DFT results

Within PBE, a neutral Pt antisite on the Hf site in NiPtHf2Ge2 [P-4m2] (24-atom simulation cell, with respect to the elemental phases) is found to have a formation energy E_f of 3.80 eV. Within PBE, Pb4C3Ge [P-43m] is found to have a unit-cell parameter a of 5.650 Å, a calculated density of 8.633 g/cm³, an average nearest-neighbour interatomic distance of 2.422 Å and an average distance between Ge and its 4 nearest neighbours of 2.624 Å. Within PBE, Ge5Si3C2(010) [Cm] (3.7 Å thin film) is found to have an average nearest-neighbour interatomic distance of 2.073 Å, a geometric slab thickness excluding atomic radii of 3.552 Å and a minimum interatomic distance of 1.804 Å. In experiments on bulk SrTe (Fm-3m), the smallest direct gap is 3.6 eV (optical spectroscopy). NaCl-type strontium monotelluride(110) (9.4 Å thin film) was studied in HSE06@PBE, where its calculated electronic band gap equals 2.50 eV. Within SevenNet-0 (machine-learned potential), Zr2HfC3 [Immm] is found to have a volume per atom of 13.0 Å^3/atom. Within r²SCAN+rVV10, NiCoGeSi(100) [P2_1] (4.6 Å thin film) is found to have a work function Φ of 4.73 eV. Within SCAN, Cd substituting for Ga (site 4 of 4) in a sheet of Ga4Se3S (1 in 16) (remark: doubtful: it includes the strain energy of another functional's geometry) is found to have a substitution energy of 1.26 eV. Fe2BaP2(101) [I4/mmm] (10.8 Å thin film) was studied in PBEsol (remark: doubtful), where its calculated electronic band gap equals 0.00 eV. 6R-calcium disilicide(11-20) [R-3m] (7.7 Å thin film) was studied in r2SCAN, where its work function Φ equals 3.55 eV. In experiments on Cu (Fm-3m), a = 3.61 Å (cubic). copper [Fm-3m] was studied in PBEsol, where its unit-cell parameter a equals 3.571 Å. Within r²SCAN+D3(BJ), the (11-20) surface of ilmenite-type MgSnO3 [R-3] (10.5 Å film) (remark: doubtful: it includes the strain energy of another functional's geometry) is found to have a surface energy γ of 2.01 J m⁻². Within PBEsol, a neutral Mg-on-Al antisite in AlGaMgO4 [R3m] (28-atom cell) is found to have a calculated largest energy gap near the Fermi level of 2.982 eV and a calculated energy of the lowest unoccupied state relative to the highest occupied state of 0.000 eV. AlGaIn2N4 [P2_1] was studied in PBEsol, where its unit-cell parameter a equals 6.638 Å, its unit-cell parameter b equals 5.352 Å and its unit cell dimension c equals 6.732 Å. An Al atom occupying a Si lattice site in chalcopyrite magnesium silicon nitride (with 12.5% aluminum) was studied in r2SCAN (remark: doubtful), where its total spin magnetic moment of the cell equals 1 μ_B. lutetium nickel borocarbide(100) [I4/mmm] (6.9 Å thin film) was studied in r2SCAN, where its work function Φ equals 4.28 eV. Within PET-MAD-S 1.6 (machine-learned potential), RuCoNiGe6 [P3m1] is found to have a volume per atom of 15.5 Å^3/atom. A neutral vacancy on the Mo sublattice (site 2 of 2) in Mo2PbCaO8 [I-4] (24-atom simulation cell) was studied in r2SCAN, where its total spin magnetic moment of the cell equals 2 μ_B and its largest on-site spin moment equals 0.800 μ_B. NbMoN2 [Pmm2] was studied in PBE+rVV10L, where its average DOS within approximately ±0.4 eV of the Fermi level equals 0.401 states/eV per atom. Within PBE, a neutral O interstitial in PdZnAl6 [Pmmm] (32-atom cell) is found to have an average DOS within approximately ±0.4 eV of the Fermi level of 0.342 states/eV per atom. When LuN (Fm-3m) is measured, the volume is 13.53 Å³/atom (diffraction). B1 lutetium(III) nitride was studied in PBEsol, where its volume per atom equals 13.0 Å^3/atom. Within PET-OMat-S (machine-learned potential), WHfN2 [P-6m2] is found to have a Voigt–Reuss–Hill shear modulus of 190.1 GPa, a VRH Young's modulus of 472.7 GPa, a C11 of 561.0 GPa, a C12 of 146.6 GPa, a C13 of 185.6 GPa and a C33 of 608.5 GPa. GeTi2SnO8 [R3m] was studied in MACE-MPA-0 (machine-learned potential), where its volume per atom equals 25.2 Å^3/atom. A Pt atom occupying a Cu lattice site in Cu2CaSrSb2 [P-3m1] (1 out of 8) was studied in PBEsol, where its average DOS within approximately ±0.4 eV of the Fermi level equals 0.131 states/eV per atom. orthorhombic zinc germanium dinitride(100) (13.8 Å thin film) was studied in optB88-vdW, where its electron affinity equals 4.76 eV. ZnCd2MgS4(010) [Cm] (8.0 Å thin film) was studied in PBEsol+D3 (remark: doubtful: it includes the strain energy of another functional's geometry), where its surface energy γ equals 0.65 J m⁻². Within r2SCAN, SnMg4Si3N8 [P3m1] is found to have a formation energy from the elements of -0.84 eV per atom. A freestanding sheet of W2S3Se [Pmn2_1] (1 monolayer) was studied in PET-OMat-S+D3(BJ) (machine-learned potential), where its energy of cleavage equals 0.53 J m⁻². A W atom occupying a Mn lattice site in barium hypomanganate [R-3m] (1 out of 4) was studied in PBEsol, where its total spin magnetic moment of the cell equals 7 μ_B and its largest on-site spin moment equals 1.989 μ_B. Within LDA, a freestanding sheet of CdI2-type stannic selenide (2 layers thick) is found to have an ionization potential (IP) of 6.08 eV. TiZrSrBaO6 [Pmmm] was studied in PBE (remark: doubtful: it includes the strain energy of another functional's geometry), where its enthalpy of mixing ΔH_mix from the P4/mmm end members Ba2ZrTiO6 and Sr2ZrTiO6 equals 2.507 meV atom⁻¹. Within r2SCAN, Au3Pd(100) [I4/mmm] (6.1 Å thin film) is found to have an average DOS within approximately ±0.2 eV of the Fermi level of 0.331 states/eV per atom. tripotassium phosphide(0001) [P6_3/mmc] (9.7 Å thin film) was studied in PBE0@PBE, where its calculated electronic band gap equals 1.56 eV.